SrB₂S₄ (R-3); a calculation of Ce³⁺'s light (PBEsol ΔSCF and a learned potential's force constants); spectral width of each of the two Ce³⁺ luminescence bands at T = 300 K: 226 meV
beta-strontium bromide; a calculation of Ce³⁺'s light (PBEsol ΔSCF and a learned potential's force constants); spectral width of each of the two Ce³⁺ luminescence bands at T = 300 K: 139 meV